First-principles data

HfPtZn (Cmcm) was studied in rMS-RPBEl, where its atomic volume equals 16.9 Å³/atom. K₄Sr₄AsPBi₂ (I4mm, #107) was studied in HSEsol, where its lowest zone-centre optic mode frequency (negative when imaginary) equals -27.96 cm-1. TiTaGaC (P3̄m1, #164) was studied in HISS, where its density of electronic states g(E) within roughly 0.2 eV on either side of the Fermi level equals 0.219 states/eV per atom. Zn5S2Te3 (I-4m2) was studied in r²SCAN, where its atomic volume equals 24.7 Å³/atom. Within SOGGA, LaAgZnAs₂ (P3m1, #156) is found to have an atomic volume of 21.7 Å³/atom. When unstrained KTaO3 (Pm-3m) is measured, the highest zone-centre phonon is 543 cm⁻¹ (powder, 300 K, infrared reflectivity). KTaO3 (Pm-3m) (+3.6% shear strain between [001] and [110]) was studied in r²SCAN (remark: without LO-TO splitting), where its top zone-centre optical mode equals 547 cm-1. Within PET-OMat-S (machine-learned potential), Be₃Hg₂ZnS₆ (P3m1, #156) (-2.4% biaxial strain in the (0001) plane) is found to have an atomic volume of 18.5 Å³/atom. Within PET-MAD-S 1.6 (machine-learned potential), Sn₂GeSi₂ (R3̄m, #166) (+1.6% biaxial strain in the (0001) plane, other dimensions held) is found to have a lowest zone-centre optic mode frequency (negative when imaginary) of 33.19 cm-1. LiZrPdGa (F4̄3m, #216) was studied in PET-OMAD-S+D3(BJ) (machine-learned potential), where its compression modulus equals 129 GPa. Within PET-OMat-S (machine-learned potential), CaSc2Pt3 (P4/mmm) is found to have an elastic stiffness constant C44 of 36.55 GPa, a ν_H of 0.345, a longitudinal wave velocity of the polycrystalline aggregate of 3.711 km/s, a S-wave velocity of the polycrystalline material of 1.804 km/s and a Debye temperature Θ_D from the average sound velocity of 225.0 K. When AlN (P63mc) is measured, the volume is 10.43 Å³/atom (diffraction). Within r²SCAN, w-aluminum nitride is found to have an atomic volume of 10.4 Å³/atom. Si₂CGe (P4̄m2, #115) (-1% uniaxial strain along [100]) was studied in GGA-PBEsol, where its atomic volume equals 14.9 Å³/atom. Within GGA-PBEsol, Rb₄ZnSb₂ (R3̄m, #166) is found to have an atomic volume of 46.1 Å³/atom. When TiSi2 (Fddd) is measured, a = 4.8, b = 8.268, c = 8.552 Å (diffraction, on the paper's own axes). When unstrained TiSi2 (Fddd) is measured, the density is 4.043 g/cm³. Within r²SCAN, C54 titanium disilicide (Fddd, #70) (-1% biaxial strain in the (010) plane) is found to have a length of lattice vector a of 4.734 Å, a lattice parameter b of 8.243 Å, a cell parameter along the c axis of 8.433 Å, a density ρ of 4.200 g/cc, a mean NN distance of 2.505 Å and a shortest Ti–neighbor distance in the first coordination shell of 2.522 Å. Within r²SCAN, Ca2MgSe3 (P-3m1) (on the lattice of Ca2MgS3) is found to have a mean NN distance of 2.744 Å and a mean Se-site bond distance (CN = 6) of 2.770 Å. Within PET-OMAD-S+D3(BJ) (machine-learned potential), BeHgZn₂S₄ (R3m, #160) (-1.5% uniaxial strain along [1-100]) is found to have a strain energy E_s of 0.995 meV per atom and a σ (uniaxial, tension positive) of -1.126 GPa. cubic perovskite barium metasilicate (Pm3̄m, #221) was studied in GGA-PBEsol (remark: doubtful), where its m_h* (harmonic average over directions) equals 0.904 m_0. Within MS2, LaCuO₃ (Ama2, #40) is found to have a theoretical lowest direct bandgap of 1.607 eV. Within GGA-PBEsol, Sc₂ZnSnN₄ (Pm, #6) is found to have an E_form of -0.87 eV per atom. CsKPdI2Cl2 (P2/m) was studied in GGA-PBEsol (remark: doubtful), where its electron effective mass m* equals 0.47 m_0. FeIr2Rh (I-4m2) (at 4 GPa) was studied in r²SCAN, where its density of electronic states g(E) within roughly 0.2 eV on either side of the Fermi level equals 0.696 states/eV per atom, its mean magnitude of the group velocity on the Fermi surface equals 4.052 10⁵ m/s, its spin polarisation in the vicinity of the Fermi level equals 7.61 % and its maximum atom-resolved spin moment equals 3.232 μB. Within PET-OMAD-S (machine-learned potential), ScAlN₂ (P3̄m1, #164) is found to have a shear modulus (VRH average) of 165.3 GPa, a VRH-averaged elastic modulus E of 396.5 GPa, an elastic stiffness constant C11 of 453.0 GPa, an elastic stiffness constant C12 of 113.8 GPa, an elastic stiffness constant C13 of 82.21 GPa and an elastic stiffness constant C33 of 517.5 GPa. InGa₂AlO₆ (R3̄, #148) was studied in QSGW, where its theoretical energy gap equals 5.94 eV. CoPtGe₂Si₂ (R3̄m, #166) was studied in MS-PBEl, where its density of electronic states g(E) within roughly 0.2 eV on either side of the Fermi level equals 0.214 states/eV per atom. Within PET-OMat-S (machine-learned potential), Ag₂B (Pnnm, #58) (remark: without LO-TO splitting) is found to have a top zone-centre optical mode of 496 cm-1. Within r²SCAN, NbRu2 (I4/mmm) (on the lattice of MoRu2) is found to have a density of electronic states g(E) within roughly 0.2 eV on either side of the Fermi level of 0.839 states/eV per atom, a mean magnitude of the group velocity on the Fermi surface of 4.308 10⁵ m/s, a ħω_p (directional average) of 6.166 eV, a basal-plane Drude plasma energy ħω_p of 7.026 eV, an intraband plasma energy for polarisation parallel to the c axis of 3.914 eV and a product of resistivity and electron mean free path, averaged over directions of 7.224 10⁻¹⁶ Ω m². Within r²SCAN+SOC, TaZrMo₂P₄ (Amm2, #38) is found to have a theoretical energy gap of 0.00 eV. Cd₅S₄Te (I4̄, #82) was studied in r²SCAN, where its atomic volume equals 27.1 Å³/atom. Within HSEsol, Fe2RuGa3 (P4/mmm) (remark: doubtful: it relaxed to a cell whose proportions differ from the given one's by over 8%) is found to have a theoretical energy gap of 0.00 eV. Within PET-MAD-S 1.6 (machine-learned potential), In₅P₃AsSb (R3m, #160) is found to have an E_form of -0.32 eV per atom. CaBi₂O₆ (P3̄1m, #162) was studied in HSE, where its theoretical energy gap equals 2.81 eV. Within GGA-PBEsol, Rh₃AsP (I2₁2₁2₁, #24) is found to have a density of electronic states g(E) within roughly 0.4 eV on either side of the Fermi level of 0.536 states/eV per atom and a highest Γ-point phonon frequency of the simulation cell of 418.8 cm-1.